Computed values

We ran r2SCAN, harmonic on Ba2HfZrO6 (space group Fm-3m) and found that its frequency of the lowest-lying optic mode at the Brillouin-zone centre (r²SCAN, imaginary taken as negative) is 43 cm-1, its highest optical phonon frequency at the Gamma point calculated with r2SCAN without LO/TO splitting is 808 cm-1, its r2SCAN minimum phonon frequency ω_min over cell-doubling modes (< 0 if imaginary) is 82 cm-1, its largest imaginary phonon frequency (r2SCAN, given as negative, 0 if none) is 0 cm-1, its maximum phonon frequency (r2SCAN) is 808 cm-1 and its first moment of the normalized r2SCAN phonon density of states is 280 cm-1. We ran Boltzmann equation in r2SCAN on ZnO (space group F-43m) (temperature: 300) and found that its orientationally averaged κ_lat at room temperature from r2SCAN is 53.0 W m⁻¹ K⁻¹, its worst-direction phonon thermal conductivity kph at room temperature (Boltzmann transport, r2SCAN) is 53.03 W m⁻¹ K⁻¹, its ratio of maximum to minimum directional lattice thermal conductivity at room temperature from the Boltzmann transport equation with the r2SCAN functional is 1.00, its mean ratio of phonon line width to phonon frequency at room temperature (DFT-BTE, r2SCAN) is 0.72 % and its fractional contribution of intermode tunnelling to κph at room temperature from the phonon Boltzmann equation in r2SCAN is 0.50 %. Experimentally, ZnO (wurtzite, P63mc) has a thermal conductivity of 60 W/(m K) (300 K). When rhombohedral lanthanum silver oxide LaAgO2 (space group No. 166) is calculated with r2SCANh, the formation energy is -2.23 eV/atom. We ran r2SCAN+rVV10 on hexagonal beryllium hafnium selenide BeHfSe2 (space group No. 186) and found that its net magnetization is 0.00 μ_B/atom. When trigonal germanium ditelluride (space group No. 164) is calculated with DFT-r2SCAN, the rms group velocity of electrons at the Fermi energy is 11.60 10⁵ m/s, the plasma frequency along the a axis is 7.75 eV, the ωp,b is 7.75 eV and the plasma frequency along the c axis is 8.90 eV. When orthorhombic diindium trioxide (space group No. 60) is calculated with r2SCANh, the formation energy is -1.81 eV/atom. In the lab, In2O3 (bixbyite, Ia-3) shows a formation enthalpy of -926 kJ/mol. When trigonal intermetallic LiRh2Ga3 (space group No. 164) is calculated with DFT-PBEsol, the formation energy is -0.60 eV/atom. We ran r2SCAN+U on Ca10Cr4O17(PO4)2 (space group P1) and found that its formation energy is -2.86 eV/atom. We ran DFT-r2SCAN on 2H-copper aluminum dioxide (space group No. 194) and found that its optical dielectric constant calculated with r2SCAN is 5.25. Measurements on CuAlO2 (R-3m) find an electronic permittivity of 5.1 (single crystal, in the basal plane, fit to refractive-index dispersion from interference fringes). When alpha-germanium(II) telluride (space group No. 160) is calculated with r2SCAN+rVV10, the theoretical bandgap energy is 0.51 eV. Experiment gives it a band gap of 0.6 eV (distorted rock salt). We ran DFT-r2SCAN on monoclinic Na4GaAlTa2O10(011) (space group No. 9) and found that its surface energy is 1.01 J/m^2. We ran r2SCAN+U on monoclinic copper scandium oxide CuSc3O5 (space group No. 15) and found that its V/N is 11.8 Å³ per atom. We ran DFT-r2SCAN on MgO (space group P63/mmc) and found that its formation energy is -2.95 eV/atom. In the lab, MgO (fcc, Fm-3m) shows a formation enthalpy of -3.1188 eV/atom (298 K). When cubic magnesium gallium nitride Mg3GaN (space group No. 221) is calculated with DFT-r2SCAN, the V/N is 15.4 Å³ per atom. We ran derived from AMSET without the carriers' screening of phonons (r2SCAN's bands fitted to HSE06's, with spin-orbit coupling), and from the phonons' Boltzmann equation (r2SCAN+rVV10) on Ba4PdAs2 (space group I-42d) (temperature: 300) and found that its maximum n-type thermoelectric figure of merit at 600 K (κL scaled from 300 K) is 0.76. We ran DFT-HSE06 on SrCd3O4 (space group Pm-3m) and found that its V/N is 14.0 Å³ per atom. We ran DD-r2SCANH on monoclinic terbium indium fluoride TbInF4 (space group No. 8) (remark: 4f levels left out) and found that its DD-r²SCANH direct–fundamental gap difference Eg,dir − Eg is 0.29 eV. We ran Boltzmann equation in PET-MAD, on a structure that the potential relaxed and DFT didn't on trigonal CaGe2B2O8 (space group No. 147) (temperature: 300) and found that its mean lattice thermal conductivity κL at room temperature (BTE, machine learning potential) is 3.20 W m⁻¹ K⁻¹, its BTE-calculated κ_latt in the direction of easiest heat flow at room temperature (ML interatomic potential) is 3.41 W m⁻¹ K⁻¹, its smallest principal value of the MLIP-based BTE lattice thermal conductivity tensor at room temperature is 2.79 W m⁻¹ K⁻¹, its max-to-min anisotropy ratio of the phonon thermal conductivity at room temperature from BTE calculations with a machine-learned force field is 1.22, its isotopically pure mean κL at room temperature (MLIP, BTE) is 3.24 W m⁻¹ K⁻¹ and its mean frequency-normalised phonon linewidth at room temperature from MLIP-based Boltzmann transport is 4.50 %. When tetragonal intermetallic InSn(201) (space group No. 123) is calculated with r2SCAN+rVV10, the work function is 4.09 eV. When monoclinic mercury zinc beryllium telluride HgZnBe2Te4 (space group No. 7) is calculated with DD-r2SCANH with spin-orbit coupling, the DD-r²SCANH direct–fundamental gap difference Eg,dir − Eg is 0.18 eV. We ran DFT-r2SCAN on Ti3Mo3Si2 (space group R32) and found that its modulus of rigidity is 101 GPa and its tensile modulus is 258 GPa. When Be3Te5 (space group P42/mmc) is calculated with r2SCAN+rVV10, the V/N is 26.0 Å³ per atom. When orthorhombic sodium silver gold sulfide Na3Ag2AuS3 (space group No. 63) is calculated with r2SCANh, the static dielectric constant κ is 6.9. We ran DFT-r2SCAN on tetragonal silicon(IV) sulfide (space group No. 129) and found that its theoretical density is 1.83 g/cm³, its energy above the convex hull of competing phases is 25 meV/atom and its E_coh is 4.26 eV/atom. Measurements on SiS2 (Ibam) find a cohesive energy of 4.21 eV per atom (heats of formation). Measurements on SiS2 (orthorhombic, Ibam) find a density of 2.04 g/cm³. When rhombohedral intermetallic Ca2Mg2Cu6Zn9(0001) (space group No. 166) is calculated with DFT-r2SCAN, the surface energy is 1.09 J/m^2. When the (10-12) surface of Sc2SeS (space group P63/mmc) is calculated with DFT-r2SCAN, the work function is 3.03 eV. When orthorhombic CuInSeS (space group No. 24) is calculated with DFT-r2SCAN, the V/N is 22.8 Å³ per atom. When BaYAlTiO6 (space group Pc) is calculated with DFT-r2SCAN, the net magnetization is 0.00 μ_B/atom. We ran Boltzmann equation in PET-MAD, on a structure that the potential relaxed and DFT didn't on orthorhombic Al2SiO5 (space group No. 57) (temperature: 300) and found that its coherence (tunnelling) conductivity normalised to total κL at room temperature (BTE, MLIP force constants) is 2.97 %, its 4ph share of the total scattering rate of heat-carrying phonons at room temperature (phonon BTE with an ML potential) is 5.5 %, its MFP below which phonons contribute 50% of κ_lat at room temperature (ML potential, BTE) is 60.7 nm, its κL along a at room temperature (MLIP, BTE) is 19.10 W m⁻¹ K⁻¹, its lattice thermal conductivity along the b axis at room temperature from the Boltzmann transport equation with a machine-learning potential is 17.18 W m⁻¹ K⁻¹ and its phonon thermal conductivity along the c axis at room temperature from the BTE with an ML potential is 32.06 W m⁻¹ K⁻¹. As measured, Al2SiO5 (Pnma) has a thermal conductivity of 10.8 W/(m K) (polycrystal, 97% dense, 308 K, steady-state). As measured, Al2SiO5 (sillimanite, Pnma) has a thermal conductivity of 9.1 W/(m K) (293 K). When tetragonal tantalum oxide tribromide (space group No. 136) is calculated with r2SCAN+rVV10, the theoretical density is 5.63 g/cm³, the energy above the convex hull of competing phases is -8 meV/atom and the E_coh is 4.78 eV/atom. When 2H-Ge0.5Si0.5 (temperature: 300) is calculated with DFT-r2SCAN, the lattice thermal conductivity along [001] at room temperature obtained by solving the BTE with r2SCAN force constants is 97.88 W m⁻¹ K⁻¹ and the r2SCAN gain in phonon thermal conductivity at room temperature with all elements monoisotopic is 42.6 %. We ran DFT-PBEsol on orthorhombic intermetallic BaAg8 (space group No. 63) and found that its V/N is 21.6 Å³ per atom.